Simulation summary

With GGA-PBEsol, we obtain for vanadium substituting for Ta in C₃HfNbTa [P3m1] (on 1 of 4 sublattice sites) a N(E) within ~0.4 eV of EF of 0.319 states/eV per atom.
With GGA-PBE, we obtain for the (112̄0) As₂SrZn₂ surface [P3̄m1] (t_film = 4.3 Å) an average nearest-neighbor distance of 2.598 Å, a slab thickness d between the centres of the outermost atoms of 2.375 Å and a min. internuclear distance of 2.468 Å.
Calculations on a two-dimensional crystal of BiGa₂SbTe₆ with MACE-MPA-0+D3(BJ) (machine-learned potential) (remark: doubtful: the cell and its end members may not have kept one structure) yield a mixing energy relative to isostructural Bi₃SbTe₆ and Ga₃SbTe₆ sheets of 36.23 meV/atom.
Calculations on Pt substituting for Ni in half-Heusler NiSbSc [F4̄3m] (on 1 of 16 sublattice sites) with HSE yield a calculated width of the largest electronic gap close to EF of 0.387 eV and a calculated energy gap between occupied and unoccupied states of 0.387 eV. In experiments on undoped NiSbSc (F-43m), the band gap is 0.38 eV (Arrhenius fit of resistivity).
With GGA-PBEsol, we obtain for monoclinic AlGaO₃ [C2/m] a cell volume per atom of 9.9 Å3/atom.
Calculations on the (010) NbW surface [Cmmm] (t_film = 15.9 Å) with GGA-PBEsol yield a N(E) within ~0.2 eV of EF of 0.799 states/eV per atom.
With GGA-PBE, we obtain for the (001) CoGeIrSi surface [P2₁] (t_film = 4.8 Å) a calculated bandgap of 0.00 eV.
Calculations on a neutral vacancy on the Sb sublattice (site 2 of 2) in In₄PSb₃ [Pmm2] (32-atom cell, chemical potentials of the pure elements) with PET-OMat-S (machine-learned potential) yield an E_f of 1.87 eV.
Calculations on the (001) GeNi₂Si surface [P2₁/m] (t_film = 5.7 Å) with MACE-MPA-0 (machine-learned potential) yield a specific surface energy of 1.29 J m-2.
Calculations on the (001) AlInO₃ surface [C2/m] (t_film = 11.7 Å) with GGA-PBE yield a conduction band minimum below the vacuum level of 5.42 eV.
Calculations on the (010) As₄Ca₄GaLi surface [Cm] (t_film = 8.5 Å) with HSE06@PBE yield a calculated bandgap of 1.00 eV.
With LDA, we obtain for NbP₂Ta [Pc] (remark: doubtful: it includes the strain energy of another functional's geometry) a heat of formation of -1.08 eV/atom.
Calculations on YScTa2O8 [P1] with MACE-MPA-0 (machine-learned potential) yield a cell volume per atom of 12.2 Å3/atom.
Calculations on a neutral Li interstitial in Li2IrReO6 [R3] (40-atom cell, from the pure elements) with GGA-PBEsol yield an E_f of -1.72 eV.
With r²SCAN, we obtain for the (0001) Cu₃Sn surface [P6₃/mmc] (t_film = 8.5 Å) a specific surface energy of 1.02 J m-2.
Calculations on the (100) BaNiS₂ surface [P4/nmm] (t_film = 4.3 Å) with rSCAN (remark: doubtful: it includes the strain energy of another functional's geometry) yield a specific surface energy of 0.63 J m-2.